{"compound": "tetragonal V4Ru4Rh5", "space_group": "No. 87", "method": "r2SCAN", "volume [Å³ per atom]": 13.5}
{"compound": "triclinic C28H32N2O4S4", "space_group": "No. 2", "method": "HSE06", "calculated least direct gap [eV]": 4.53, "calculated band gap with spin-orbit coupling [eV]": 4.52}
{"compound": "Tl2HgUBr8", "space_group": "P2/m", "method": "r2SCAN+U shifted to the HSE06 gap", "refractive index at long wavelengths": 1.90, "electronic permittivity": 3.61, "refractive index at 589 nm": 1.96, "birefringence at long wavelengths": 0.112, "birefringence at 589 nm": 0.126, "Abbe number": 19}
{"compound": "monoclinic Na2CaThSe4", "space_group": "No. 10", "method": "r2SCAN+rVV10", "quadrupole coupling size (Th) [MHz]": 1053, "highest NQR line (Th) [MHz]": 286}
{"compound": "Ca5CdPb3", "space_group": "P63/mcm", "method": "r2SCAN", "colour CIELAB (L*)": 78, "colour CIELAB (a*)": -5, "colour CIELAB (b*)": -3, "colour CIELAB (C*)": 6}
{"compound": "orthorhombic CaGa2Te4", "space_group": "No. 66", "method": "r2SCAN+rVV10", "bulk over shear modulus": 1.74, "longitudinal sound speed [km/s]": 3.23, "transverse sound speed [km/s]": 1.84, "mean sound speed [km/s]": 2.05, "Debye temperature [K]": 194, "minimum lattice thermal conductivity [W/(m K)]": 0.39}
{"compound": "triclinic CsH2ICl8", "space_group": "No. 2", "method": "r2SCAN", "r2SCAN gap without the coupling [eV]": 2.53}
{"compound": "cubic MnRuPtZn", "space_group": "No. 216", "method": "r2SCAN", "sizes of spin moments (with spin-orbit coupling, Mn) [μB]": 3.63}
{"compound": "tetragonal Y2MgSnC", "space_group": "No. 123", "method": "r2SCAN", "elastic constant (C11) [GPa]": 191, "elastic constant (C12) [GPa]": 26.3, "elastic constant (C13) [GPa]": 43.1, "elastic constant (C33) [GPa]": 155, "elastic constant (C44) [GPa]": 73.8, "elastic constant (C66) [GPa]": 64.5}
{"compound": "tetragonal Ba5Bi2OS", "space_group": "No. 123", "method": "r2SCAN+rVV10", "volume [Å³ per atom]": 36.9}
{"compound": "monoclinic ZnFeGe2O6", "space_group": "No. 15", "method": "r2SCAN+U", "energy above hull [meV/atom]": 26, "density [g/cm³]": 5.32}
{"compound": "tetragonal Sc2RuCu2", "space_group": "No. 139", "system": "99Ru Mössbauer effect", "method": "r2SCAN", "isomer shift against Ru metal (Ru) [mm/s]": -0.05, "quadrupole coupling (Ru) [mm/s]": 0.28, "field gradient Vzz (Ru) [×10²¹ V/m²]": 3.58, "field gradient's asymmetry (Ru)": 0.00}
{"compound": "monoclinic AgMg3(CO3)4", "space_group": "No. 5", "method": "r2SCAN", "bulk over shear modulus": 1.96, "longitudinal sound speed [km/s]": 7.11, "transverse sound speed [km/s]": 3.92, "mean sound speed [km/s]": 4.37, "Debye temperature [K]": 601, "minimum lattice thermal conductivity [W/(m K)]": 1.8}
{"compound": "monoclinic C14H14O2S", "space_group": "No. 7", "method": "r2SCAN+rVV10", "energy above hull [meV/atom]": 171, "cohesive energy [eV/atom]": 4.96, "density [g/cm³]": 1.45}
{"compound": "Y2MgIr5B2", "space_group": "P4/mbm", "method": "r2SCAN", "field gradient Vzz (Y) [×10²¹ V/m²]": 9.98, "field gradient's asymmetry (Y)": 0.16, "field gradient Vzz (Mg) [×10²¹ V/m²]": 0.46, "field gradient's asymmetry (Mg)": 0.00, "quadrupole coupling size (Mg) [MHz]": 2.20, "highest NQR line (Mg) [MHz]": 0.661}
{"compound": "Ti2Rh3In2", "space_group": "R-3m", "method": "r2SCAN", "nearest neighbours (Ti–Rh) [Å]": 2.53, "nearest neighbours (Rh–In) [Å]": 2.78}
{"compound": "triclinic Na2CrSnBr6", "space_group": "No. 1", "method": "r2SCAN+U+rVV10", "band centre from the valence band top (filled shells, Br 4p) [eV]": -3.04}
{"compound": "monoclinic CaNi2O4", "space_group": "No. 13", "method": "r2SCAN+U", "electron mass (along b) [m_e]": 1.7, "electron mass (at 16° from c) [m_e]": 1.7, "electron mass (at 16° from the normal to the bc plane) [m_e]": 7.5}
{"compound": "monoclinic Au2CuAl", "space_group": "No. 12", "method": "r2SCAN", "resistivity times mean free path along worst axis [×10⁻¹⁶ Ω m²]": 11.7}
{"compound": "strontium bromapatite (Sr5(PO4)3Br)", "method": "r2SCAN", "electron density of states mass [m_e]": 0.45, "effective density of conduction states at 300 K [per cm³]": 7.6e+18, "distance to the next conduction band [eV]": 0.58, "hole mass [m_e]": 5.1, "hole density of states mass [m_e]": 7.6, "effective density of valence states at 300 K [per cm³]": 5.3e+20}
{"compound": "α-FeSO3·3H2O", "method": "HSE06", "calculated band gap [eV]": 4.19}
{"compound": "orthorhombic Nb5Cu", "space_group": "No. 65", "method": "r2SCAN", "unscreened plasma energy of free electrons [eV]": 5.28, "least unscreened plasma energy over polarisations [eV]": 4.92, "lowest plasmon [eV]": 14.32, "plasmonic quality −ε1/ε2 at 633 nm": 0.41, "sunlight absorbed by an opaque piece [%]": 32, "daylight through a 10 nm film [%]": 17}
{"compound": "NbNiRuPt", "space_group": "Pmmm", "method": "r2SCAN", "absorption of a small sphere in water (400 to 700 nm) [μm²/μm³]": 7.3, "absorption of a small sphere in water (700 to 1350 nm) [μm²/μm³]": 2.2}
{"compound": "trigonal LiCdScBr6", "space_group": "No. 163", "method": "r2SCAN+rVV10", "energy above hull [meV/atom]": 32, "cohesive energy [eV/atom]": 3.36, "density [g/cm³]": 4.38}
{"compound": "orthorhombic Tl2PtBr2Cl2", "space_group": "No. 25", "method": "r2SCAN+rVV10", "distance to the next valence band [eV]": 0.41}
{"compound": "YPdSn3", "space_group": "Cmmm", "method": "r2SCAN", "permittivity at 633 nm (ε1)": 0.81, "permittivity at 633 nm (ε2)": 25}
{"compound": "orthorhombic CuGa2Al6", "space_group": "No. 71", "method": "r2SCAN", "absorption of a small sphere in water (400 to 700 nm) [μm²/μm³]": 5.1, "absorption of a small sphere in water (700 to 1350 nm) [μm²/μm³]": 5.2}
{"compound": "Li2ScNpTe4", "space_group": "P2/m", "method": "r2SCAN+rVV10", "mean electron effective mass [electron masses]": 0.44}
{"compound": "monoclinic NaSn2", "space_group": "No. 12", "method": "r2SCAN", "energy above hull [meV/atom]": 12, "cohesive energy [eV/atom]": 2.72, "density [g/cm³]": 4.88, "formation energy with spin-orbit coupling [eV/atom]": -0.187, "experiment": "formation enthalpy -62.75 kJ/mol, or -0.2168 eV/atom (298 K, acid solution calorimetry)"}
{"compound": "monoclinic Pt2AuS4", "space_group": "No. 10", "method": "HSE06", "calculated band gap [eV]": 0.93}
{"compound": "tetragonal Ni2PtCu5", "space_group": "No. 139", "method": "r2SCAN", "states at Fermi level with spin-orbit coupling [per eV per atom]": 0.53, "cohesive energy with spin-orbit coupling [eV/atom]": 4.24}
{"compound": "tetragonal Zn2GeSiN4", "space_group": "No. 82", "method": "r2SCAN", "gap slope with pressure [meV/GPa]": 35.5, "calculated gap slope with log volume [eV]": -7.18, "calculated least direct gap slope with log volume [eV]": -6.54, "hydrostatic bulk modulus [GPa]": 202}